Calculated properties

Pt3S4 (R-3m), external pressure of 1 GPa
functional: DFT-PBEsol
atomic volume: 17.0 Å³ per atom

Al2Ca2Te5 (P-3m1), (0001) biaxial strain, ε = +0.8%
functional: r2SCAN+D3(BJ)
atomic volume: 33.0 Å³ per atom

ε-Ti2N (P42/mnm)
functional: DFT (LDA)
atomic volume: 11.7 Å³ per atom
experiment: volume = 12.37 Å³/atom (diffraction)

In3Au2Ni6Pd (P3m1)
functional: DFT-PBEsol
atomic volume: 14.3 Å³ per atom

C20H20AsF6O4S12 (P-1), external pressure of 1 GPa
functional: r2SCAN+D3(BJ)
atomic volume: 11.1 Å³ per atom
experiment: C20H20AsF6O4S12 (P-1) at ambient pressure: volume = 12.47 Å³/atom (293 K, diffraction)

AlMn2B2 MAB phase (Cmmm), (100) biaxial strain, ε = -2.4%
functional: optPBE-vdW
atomic volume: 8.8 Å³ per atom
experiment: unstrained AlMn2B2 (Cmmm): volume = 9.35 Å³/atom (diffraction)

CsCl-type CdAg
functional: PET-OMat-S (machine-learned potential)
atomic volume: 19.5 Å³ per atom
experiment: volume = 18.46 Å³/atom (diffraction)

USb2 (P4/nmm), +0.5% strain applied along the [110] axis
functional: PET-OMat-S (machine-learned potential)
atomic volume: 27.1 Å³ per atom
experiment: unstrained USb2 (P4/nmm): volume = 26.59 Å³/atom (diffraction)

In4AlAs5 (Cm)
functional: DFT-HSE06
atomic volume: 27.2 Å³ per atom

C4N5S3 (P-1), at 1.5 GPa
functional: DFT (LDA)
atomic volume: 11.4 Å³ per atom
experiment: C4N5S3 (P-1) at ambient pressure: volume = 14.26 Å³/atom (293 K, diffraction)

Cu3Ge (Pm-3m)
functional: MACE-MPA-0 (machine-learned potential)
atomic volume: 12.9 Å³ per atom

Ni5In2 (Cccm)
functional: DFT-PBEsol
atomic volume: 13.1 Å³ per atom

AuCu2Ag5 (Pm)
functional: DFT-PBEsol
atomic volume: 15.6 Å³ per atom

Mn4WTi (F-43m)
functional: SevenNet-l3i5 (machine-learned potential)
atomic volume: 12.4 Å³ per atom

GaCd2LiSe4 (I-42m)
functional: vdW-DF-C09
atomic volume: 26.2 Å³ per atom

Al3CuCoPdHf3 (P-6)
functional: BEEF-vdW
atomic volume: 16.5 Å³ per atom

Sc2S2Te (Immm), +3% biaxial strain in the (001) plane
functional: DFT-PBEsol
atomic volume: 25.0 Å³ per atom

MoRh (P4/mmm), -2.4% biaxial strain in the (001) plane
functional: DFT-r2SCAN
atomic volume: 14.1 Å³ per atom

In4V (Im-3m)
functional: DFT-PBEsol
atomic volume: 24.4 Å³ per atom

Nb5Mo3 (P4/mmm), -0.8% uniaxial strain along [001]
functional: DFT-r2SCAN
atomic volume: 16.9 Å³ per atom

Ni5Cu5Co2 (C2/m)
functional: DFT-r2SCAN
atomic volume: 11.0 Å³ per atom

Sn3S2Se2Te2 (P3m1)
functional: r2SCAN+D3(BJ)
atomic volume: 27.1 Å³ per atom

alpha-YSF (P4/nmm)
functional: AM05
atomic volume: 15.8 Å³ per atom
experiment: YSF (P63/mmc): volume = 19.88 Å³/atom (diffraction)

ZnMn3C2 (P63/mmc), ferromagnetic order
functional: DFT-PBEsol
atomic volume: 9.9 Å³ per atom